With MACE-MPA-0 (machine-learned potential), we obtain for AlB2-type TiB2 [P6/mmm, no. 191] a cell volume per atom of 8.5 Å³ per atom. In experiments on it, the volume is 8.55 Å³/atom (diffraction). With PBEsol, we obtain for rock-salt SnSe a cell volume per atom of 26.1 Å³ per atom. Experiment gives it a volume of 27.27 Å³/atom (diffraction). Calculations on SnTiSe4 [Imma, no. 74] with SevenNet-0 (machine-learned potential) yield a cell volume per atom of 25.6 Å³ per atom. Calculations on wurtzite ZnO with MACE-MPA-0 (machine-learned potential) yield a cell volume per atom of 12.4 Å³ per atom. As measured, it has a volume of 11.80 Å³/atom (diffraction). Calculations on TiZr2N3 [P-3m1, no. 164] with PBEsol yield a cell volume per atom of 11.0 Å³ per atom. With MACE-MPA-0 (machine-learned potential), we obtain for CaSrBr2Cl2 [R3m, no. 160] a cell volume per atom of 29.9 Å³ per atom. Calculations on InSbSTe2 [R3m] with PBE+D3(BJ) yield a cell volume per atom of 28.2 Å³ per atom. With PBEsol, we obtain for Al3Ta3C5 [Cm, no. 8] a cell volume per atom of 11.2 Å³ per atom. With PET-OMat-S (machine-learned potential), we obtain for TiWC2 [R-3m] a cell volume per atom of 10.3 Å³ per atom. With optB88-vdW, we obtain for CdSiSeTe2 [R3m, no. 160] a cell volume per atom of 27.4 Å³ per atom. With PET-OMat-S (machine-learned potential), we obtain for zinc-blende ZnS [F-43m] a cell volume per atom of 20.2 Å³ per atom. As measured, it has a volume of 19.09 Å³/atom (diffraction). With SevenNet-l3i5 (machine-learned potential), we obtain for HfSrO2F2 [R3m, no. 160] a cell volume per atom of 13.6 Å³ per atom. Calculations on orthorhombic NiGe [Pnma] with r2SCAN yield a cell volume per atom of 13.3 Å³ per atom. Experiment gives it a volume of 13.40 Å³/atom (diffraction). Calculations on In2Al2CdMgS8 [Imm2, no. 44] with PET-OMAD-S (machine-learned potential) yield a cell volume per atom of 20.7 Å³ per atom. With PBEsol, we obtain for ScInO3 [R32] a cell volume per atom of 12.2 Å³ per atom. Calculations on c-BN with PBEsol yield a cell volume per atom of 5.9 Å³ per atom. Experimentally, it has a volume of 5.91 Å³/atom (diffraction). Calculations on CsCNO [Pnma, no. 62] with PBEsol yield a cell volume per atom of 23.5 Å³ per atom. Calculations on bulk Janus 3R-MoSSe with LDA yield a cell volume per atom of 18.1 Å³ per atom. With r2SCAN, we obtain for zinc-blende SiGe [F-43m, no. 216] a cell volume per atom of 21.3 Å³ per atom. Calculations on AlGaYN3 [P2_1, no. 4] with PBE yield a cell volume per atom of 13.1 Å³ per atom. Calculations on Bi2HgSrBa [Ima2, no. 46] with MACE-MPA-0 (machine-learned potential) yield a cell volume per atom of 39.1 Å³ per atom. Calculations on Sc2AlInGa2N6 [C2] with LDA yield a cell volume per atom of 10.1 Å³ per atom. Calculations on Al2AgCuSc4 [P4/mmm, no. 123] with LDA yield a cell volume per atom of 18.1 Å³ per atom. With PBEsol+D3(BJ), we obtain for zinc-blende CdS [F-43m] a cell volume per atom of 23.8 Å³ per atom. As measured, it has a volume of 24.81 Å³/atom (diffraction). Calculations on Al2CuCo [Pmn2_1, no. 31] with PBEsol yield a cell volume per atom of 12.2 Å³ per atom. With PBE, we obtain for NbTaP2 [P-6m2, no. 187] a cell volume per atom of 19.4 Å³ per atom. With SevenNet-l3i5+D3(BJ) (machine-learned potential), we obtain for tetragonal perovskite HfSrO3 a cell volume per atom of 13.7 Å³ per atom. Calculations on HgCd2Mg2Te5 [C2, no. 5] with PET-OMat-S+D3(BJ) (machine-learned potential) yield a cell volume per atom of 34.0 Å³ per atom. Calculations on Si5C3Sn2 [Imm2, no. 44] with PBEsol yield a cell volume per atom of 16.3 Å³ per atom. Calculations on Cd2RbCsBr6 [Fm-3m, no. 225] with PBE+D3(BJ) yield a cell volume per atom of 33.7 Å³ per atom. With PBE, we obtain for In3AlN4 [Pm] a cell volume per atom of 14.5 Å³ per atom. Calculations on NiCoTi2Si2 [Pmn2_1, no. 31] with MACE-MPA-0 (machine-learned potential) yield a cell volume per atom of 13.2 Å³ per atom.